Computed values

We ran DFT-HSE06 on Cd4SSe2Te in C2/m, No. 12 and found that its electronic density of states near the Fermi level (within about 0.2 eV) is 0.058 states/eV per atom. Experimentally, unstrained Au (Fm-3m) has a plasma energy of 8.6 eV (Drude model), a plasma energy of 8.83 eV (optical constants) and a plasma energy of 8.9 eV (Drude fit with constant interband permittivity). When face-centered cubic gold (uniaxial ε_[111] = +1.5%, ε⊥ = 0) is calculated with DFT-PBEsol, the electronic density of states near the Fermi level (within about 0.2 eV) is 0.287 states/eV per atom, the mean Fermi speed is 13.30 10⁵ m/s, the isotropically averaged Drude plasma energy is 8.886 eV, the Drude ħω_p (ab-plane component) is 8.914 eV, the unscreened plasma frequency along c is 8.830 eV and the product of resistivity and electron mean free path, averaged over directions is 8.426 10⁻¹⁶ Ω m². We ran MS2 on AlY2Mg in Fm-3m, No. 225 and found that its electronic density of states near the Fermi level (within about 0.2 eV) is 0.524 states/eV per atom and its mean Fermi speed is 3.863 10⁵ m/s. When PtTe in R-3m, No. 166 ((0001) plane strained biaxially by +0.8%) is calculated with optB88-vdW, the electronic density of states near the Fermi level (within about 0.2 eV) is 0.530 states/eV per atom, the mean Fermi speed is 6.962 10⁵ m/s, the elastic strain energy is 1.544 meV/atom and the mean in-plane stress (negative in compression) is 1.122 GPa. When InPt5 in P-62m, No. 189 (+1.6% equibiaxial strain in (0001), other strain components zero) is calculated with DFT-PBEsol, the electronic density of states near the Fermi level (within about 0.2 eV) is 1.121 states/eV per atom, the elastic strain energy is 12.32 meV/atom and the mean in-plane stress (negative in compression) is 7.372 GPa. In experiments on unstrained Pt3Co (Pm-3m), the ordered moment is 1.64 μB (for Co, polarized neutron diffraction). When L12-ordered Pt3Co (+3% equibiaxial strain in (001), other strain components zero) is calculated with DFT-PBEsol, the electronic density of states near the Fermi level (within about 0.2 eV) is 1.490 states/eV per atom, the mean Fermi speed is 2.929 10⁵ m/s, the spin polarisation of the electronic states near the Fermi level is -43.41 %, the max. atomic spin moment ms is 2.053 μ_B, the elastic strain energy is 41.63 meV/atom and the mean in-plane stress (negative in compression) is 14.55 GPa. We ran MS0 on dimanganese boride (Mn2B) in I4/mcm, No. 140 and found that its electronic density of states near the Fermi level (within about 0.2 eV) is 0.780 states/eV per atom. When HfPt4 in I4/m is calculated with DFT-PBEsol, the electronic density of states near the Fermi level (within about 0.2 eV) is 0.982 states/eV per atom, the polycrystalline shear modulus in the Voigt-Reuss-Hill approximation is 81.50 GPa, the E_Hill is 220.7 GPa, the C11 is 360.4 GPa, the C12 is 184.5 GPa and the C13 is 211.2 GPa. We ran HISS on β-ZrSi in Cmcm and found that its electronic density of states near the Fermi level (within about 0.2 eV) is 0.202 states/eV per atom. We ran DFT-r2SCAN on Zn2BaSiGe in Imm2, No. 44 (same cell size and shape as BaZn2AlGe) and found that its electronic density of states near the Fermi level (within about 0.2 eV) is 0.219 states/eV per atom, its isotropically averaged Drude plasma energy is 2.706 eV and its product of resistivity and electron mean free path, averaged over directions is 46.47 10⁻¹⁶ Ω m². We ran HISS on HfFe5 in F-43m (at 5 GPa) and found that its electronic density of states near the Fermi level (within about 0.2 eV) is 0.166 states/eV per atom, its spin polarisation of the electronic states near the Fermi level is 35.38 % and its max. atomic spin moment ms is 3.176 μ_B. We ran DFT-r2SCAN on Rh2ZnSi in P4/mmm and found that its electronic density of states near the Fermi level (within about 0.2 eV) is 0.340 states/eV per atom, its mean Fermi speed is 5.449 10⁵ m/s, its isotropically averaged Drude plasma energy is 5.254 eV, its Drude ħω_p (ab-plane component) is 4.904 eV, its unscreened plasma frequency along c is 5.891 eV and its product of resistivity and electron mean free path, averaged over directions is 13.58 10⁻¹⁶ Ω m². When SnHg3Se2Te2 in Fmm2 (on the lattice of SnPb3Se2Te2) is calculated with DFT-HSE06, the electronic density of states near the Fermi level (within about 0.2 eV) is 0.169 states/eV per atom. We ran DFT-r2SCAN on IrCuAl4 in C2/m and found that its electronic density of states near the Fermi level (within about 0.2 eV) is 0.264 states/eV per atom, its isotropically averaged Drude plasma energy is 5.000 eV and its product of resistivity and electron mean free path, averaged over directions is 15.47 10⁻¹⁶ Ω m². When AlZrSe in P4/nmm, No. 129 (same cell size and shape as ZrGaSe) is calculated with DFT-HSE06, the electronic density of states near the Fermi level (within about 0.2 eV) is 0.316 states/eV per atom. When Pt7In in Fm-3m is calculated with vdW-DF-C09 (remark: doubtful), the electronic density of states near the Fermi level (within about 0.2 eV) is 1.112 states/eV per atom. When GaZrSc2C in P4/mmm, No. 123 is calculated with DFT-HSE06, the electronic density of states near the Fermi level (within about 0.2 eV) is 0.305 states/eV per atom. We ran DFT-HSE06 on La2RuLi3 in R-3m and found that its electronic density of states near the Fermi level (within about 0.2 eV) is 0.348 states/eV per atom. When TiP-type zirconium monoarsenide is calculated with SCAN+rVV10, the electronic density of states near the Fermi level (within about 0.2 eV) is 0.303 states/eV per atom. When Pb2La in I4_1/amd, No. 141 is calculated with DFT-PBEsol, the electronic density of states near the Fermi level (within about 0.2 eV) is 0.573 states/eV per atom. When MoB in I41/amd (+1.5% shear strain between [110] and [001]) is calculated with DFT-PBEsol, the electronic density of states near the Fermi level (within about 0.2 eV) is 0.334 states/eV per atom, the elastic strain energy is 1.624 meV/atom and the shear stress is 3.409 GPa. When HfSc2Te4 in Cmmm, No. 65 ((001) plane strained biaxially by +2%) is calculated with r2SCAN+SOC, the electronic density of states near the Fermi level (within about 0.2 eV) is 0.632 states/eV per atom. We ran DFT-r2SCAN on Pd5Pt in P-6m2, No. 187 and found that its electronic density of states near the Fermi level (within about 0.2 eV) is 2.129 states/eV per atom, its isotropically averaged Drude plasma energy is 6.342 eV, its Drude ħω_p (ab-plane component) is 6.826 eV, its unscreened plasma frequency along c is 5.240 eV, its product of resistivity and electron mean free path, averaged over directions is 4.808 10⁻¹⁶ Ω m² and its basal-plane ρλ is 3.966 10⁻¹⁶ Ω m². When Zn2AuRu in Fm-3m, No. 225 (same cell size and shape as RuCuZn2) is calculated with WC, the electronic density of states near the Fermi level (within about 0.2 eV) is 0.335 states/eV per atom and the mean Fermi speed is 6.025 10⁵ m/s. We ran DFT-PBEsol on InWTi2 in P4/mmm, No. 123 and found that its electronic density of states near the Fermi level (within about 0.2 eV) is 0.663 states/eV per atom, its mean Fermi speed is 3.368 10⁵ m/s, its polycrystalline shear modulus in the Voigt-Reuss-Hill approximation is 71.39 GPa, its E_Hill is 184.2 GPa, its C11 is 247.6 GPa and its C12 is 112.5 GPa. When MoHfB2 in Amm2, No. 38 (same cell size and shape as TaMoB2) is calculated with DFT-HSE06, the electronic density of states near the Fermi level (within about 0.2 eV) is 0.093 states/eV per atom. We ran DFT-r2SCAN on WV5N3 in P3m1 and found that its electronic density of states near the Fermi level (within about 0.2 eV) is 0.641 states/eV per atom. When ZrAlSiN in P6_3mc, No. 186 is calculated with PBEsol+SOC, the electronic density of states near the Fermi level (within about 0.2 eV) is 0.575 states/eV per atom. We ran DFT (LDA) on Pb2Fe2OS2F2 in I4/mmm (-2% biaxial strain in the (001) plane) and found that its electronic density of states near the Fermi level (within about 0.2 eV) is 0.595 states/eV per atom, its spin polarisation of the electronic states near the Fermi level is -41.99 % and its max. atomic spin moment ms is 2.980 μ_B. We ran rev-vdW-DF2 on AlNiTa in Imma, No. 74 and found that its electronic density of states near the Fermi level (within about 0.2 eV) is 0.926 states/eV per atom. When vanadium disulfide (VS2) in R-3m, No. 166 (+1.6% equibiaxial strain in (0001), other strain components zero) is calculated with r2SCAN+D3(BJ), the electronic density of states near the Fermi level (within about 0.2 eV) is 0.339 states/eV per atom, the mean Fermi speed is 2.036 10⁵ m/s, the spin polarisation of the electronic states near the Fermi level is 36.94 %, the max. atomic spin moment ms is 1.030 μ_B, the elastic strain energy is 0.391 meV/atom and the mean in-plane stress (negative in compression) is -0.442 GPa. When BAlNAs in R3m, No. 160 is calculated with DFT-PBEsol, the electronic density of states near the Fermi level (within about 0.2 eV) is 0.177 states/eV per atom.